DFT results

| formula | symmetry | case | theory | remark | result | measured |
|---|---|---|---|---|---|---|
| Ba2MnO3 | C2/c | - | LDA | not the ground state | magnetic moment 0.83 μ_B/atom | - |
| (001) NaCl-type calcium telluride surface | - | 18.9 Å film | r2SCAN | - | electron affinity χ 2.85 eV | CaTe (Fm-3m): electron affinity 3.53 eV (temperature dependence of conductivity and thermionic emission) |
| Y3Al2InN6 | P3m1 | - | SevenNet-0 (machine-learned potential) | - | elastic constant C44 38.22 GPa; maximum zone-centre phonon frequency ω_max of the modelled cell 797.0 cm⁻¹; alloy formation enthalpy from the P3m1 parent compounds YAlN₂ and YInN₂ 12.90 meV/atom | - |
| Sn5Si2Ge | I-42m | - | PBEsol | - | calculated E_g 0.00 eV | - |
| Te₄TiV | #10 | nanosheet, 2 layers | r2SCAN+D3(BJ) | doubtful | WF 5.12 eV | - |
| As₂Mn₂Sr | #164 | - | PBEsol | not the ground state | lattice parameter a 3.953 angstrom; unit-cell parameter c 7.252 angstrom | - |
| (112̄0) In₂NP surface | #156 | 5.7 Å film | PBEsol+D3(BJ) | - | calculated smallest direct gap 0.681 eV | - |
| (111) palladium diselenide surface | #205 | 3.6 Å film | PET-OMat-S (machine-learned potential) | - | surface energy σ 0.57 J/m2 | - |